Simulation summary

formula  space group  case  functional  remark  result  expt.
PbAl2TiO6  R32  at 6 GPa  r²SCAN+rVV10  -  hole mass (harmonic mean over directions) 1.369 m_e  -
Fe$_{2}$Co$_{3}$Ni$_{3}$  No. 47  +2.4% uniaxial strain along [100], other dimensions held  MEAM (force field)  -  energy relative to the unstrained cell 5.769 meV/atom; uniaxial stress, positive in tension 6.712 GPa  -
TaRuCoAl  No. 99  -  GGA-PBEsol  -  lowest optical phonon at the zone centre (negative if imaginary) 142.8 cm⁻¹  -
heazlewoodite-type nickel subselenide  -  -1% biaxial strain in the (0001) plane  GGA-PBE  -  volume 15.1 Å³ per atom  unstrained Ni3Se2 (R32): volume 15.21 Å³/atom (diffraction)
gamma′-trinickel aluminide  -  at 16 GPa  GGA-PBEsol  -  volume 10.2 Å³ per atom  -
TiPtSi  No. 62  on the lattice of ZrPtSi  SevenNet-l3i5 (machine-learned potential)  -  bulk modulus 91 GPa  -
FeMn  Pm-3m  -  LDA  -  calculated band gap 0.00 eV  -
TaNb$_{2}$AsO$_{10}$  No. 38  -  r²SCAN  without LO-TO splitting  highest zone-center phonon 1001 cm⁻¹  -
SnGe$_{3}$O$_{8}$  No. 71  +1.6% uniaxial strain along [010]  GGA-PBEsol  -  electron effective mass 0.20 electron masses  -
CoNiTi$_{2}$O$_{6}$  No. 146  -  GGA-PBE  -  largest spin moment on one atom 2.538 μB  -
HfZrTi$_{2}$Te$_{8}$  No. 10  -  optB88-vdW  -  formation energy -0.91 eV per atom  -
BaSrZr$_{2}$O$_{6}$  No. 38  +1% biaxial strain in the (001) plane  GGA-PBEsol  -  electron effective mass 0.54 electron masses  -
ScAlO3  R32  -1.5% biaxial strain in the (10-10) plane  rigid-ion Morse (force field)  -  volume 9.9 Å³ per atom  unstrained ScAlO3 (Pnma): volume 9.30 Å³/atom (293 K, diffraction)
In$_{3}$ClBr$_{2}$  No. 187  -  GGA-PBEsol  -  calculated smallest direct gap 0.855 eV  -
LiAg2  Fd-3m  -1% biaxial strain in the (001) plane  GGA-PBE  -  density of states within about 0.2 eV of the Fermi level 0.323 states/eV per atom; energy relative to the unstrained cell 0.840 meV/atom; mean in-plane stress, positive in tension -0.679 GPa  -
WMoO$_{6}$  No. 103  +1.5% uniaxial strain along [001]  HSE06@PBE  -  calculated band gap 2.48 eV  -
Zr2NbN3  P-6  -  PBEsol+SOC  -  density of states within about 0.2 eV of the Fermi level 0.636 states/eV per atom  -
NaNbO3  R3m  +1.6% uniaxial strain along [0001], other dimensions held  GGA-PBEsol  -  electron effective mass 0.76 electron masses  -
InGaTe$_{2}$  -  isolated sheet  PBE+D3(BJ)  doubtful  ionization energy 5.26 eV  -
Bi$_{2}$FeAlO$_{6}$  No. 146  +0.8% biaxial strain in the (11-20) plane  revTPSS  doubtful  electron effective mass 6.08 electron masses  -
Li2PtF6  P42/mnm  +3% biaxial strain in the (001) plane, other dimensions held  GGA-PBE  doubtful  electron effective mass 2.48 electron masses  -
germanium(II) iodide  -  isolated sheet  GGA-PBE  -  ionization energy 6.17 eV  -
titanium(IV) oxide  No. 154  -0.8% biaxial strain in the (0001) plane  LAK  -  energy relative to the unstrained cell 0.621 meV/atom; mean in-plane stress, positive in tension -0.559 GPa  -
NbS2  P63/mmc  -  PBE+D3(BJ)  -  lattice constant a 3.304 Å; lattice constant c 11.52 Å; density 4.787 g/cm³; mean distance to the nearest neighbour 2.466 Å  a = 3.324, c = 11.96 Å (hexagonal P63/mmc), density 4.41 g/cm³ (hexagonal)